Simulation summary

DFT-r2SCAN gives wurtzite InP a mean atomic volume of 26 Å3/atom. As measured, InP (F-43m) has a volume of 25.27 Å³/atom (diffraction). DFT-PBEsol gives TiC (P6_3/mmc, No. 194) a mean atomic volume of 12 Å3/atom. In the lab, TiC (Fm-3m) shows a volume of 10.13 Å³/atom (diffraction). Stillinger-Weber (force field) gives ordered ZnS0.75Se0.25 (Pm, No. 6) a mean atomic volume of 21 Å3/atom. PET-OMat-S (machine-learned potential) gives Mn2FeTe3 (R32, No. 155) (under biaxial strain of -2.25% in the (0001) plane) a mean atomic volume of 21 Å3/atom. vdW-DF-cx predicts that zinc-blende GaAs (F-43m, No. 216) has a mean atomic volume of 23 Å3/atom. In the lab, GaAs (F-43m) shows a volume of 22.59 Å³/atom (diffraction). SevenNet-l3i5 (machine-learned potential) gives CsCl-type TiRu (at a pressure of 2 GPa) a mean atomic volume of 15 Å3/atom. In experiments on TiRu (Pm-3m) at ambient pressure, the volume is 14.47 Å³/atom (diffraction). DFT-PBE predicts that CdHgSe2 (P-4m2) (+1% biaxial strain in the (001) plane) has a mean atomic volume of 30 Å3/atom. BLYP predicts that TiGeSi (C2/c, No. 15) (under biaxial strain of +1.6% in the (001) plane) has a mean atomic volume of 17 Å3/atom.